Calculated properties

Compound & Symmetry & Case & Functional & Remark & Result & lab value \\
\hline
hexagonal gallium(II) sulfide & - & sheet, 3 layers & LDA & - & valence band maximum below the vacuum level 5.91 eV & GaS (P63/mmc): ionisation energy = 6.5 eV (ultraviolet photoemission in ultrahigh vacuum) \\
orthorhombic LiBiCl$_{2}$Br$_{2}$ & #65 & - & PBE+D3(BJ) & - & hole effective mass (harmonic mean over directions) 0.720 m_e & - \\
B3P2As & I-4m2 & neutral B vacancy (next to 4 P), 30-atom cell, from the pure elements & SevenNet-0 (machine-learned potential) & - & formation energy 1.83 eV & - \\
MgSb2O6 & P42/mnm & (100) surface, 9.5 Å film & PBE0@PBE & - & valence band maximum below the vacuum level 9.94 eV & - \\
orthorhombic HfSnS$_{4}$ & #74 & - & PBE & - & arithmetic mean of the Voigt and Reuss shear moduli 24.21 GPa; aggregate Young's modulus Y (VRH) 60.02 GPa & - \\
CoAl & P-6m2 & (11-20) surface, 4.1 Å film & MACE-MPA-0 (machine-learned potential) & - & surface energy σ 2.02 J/m2 & - \\
trigonal PtPd$_{2}$ & #164 & neutral V$_\text{Pd}$ (next to 9 Pd and 3 Pt), 24-atom cell & PBE & doubtful & DOS within ~0.4 eV of E$_{F}$ 1.554 states/eV per atom & - \\
monoclinic Bi$_{4}$SeS$_{5}$ & #11 & - & PBE & doubtful: it includes the strain energy of another functional's geometry & ΔE$_{mix}$ vs. Pnma Bi$_{2}$Se$_{3}$ and Pnma Bi$_{2}$S$_{3}$ 0.615 meV per atom & - \\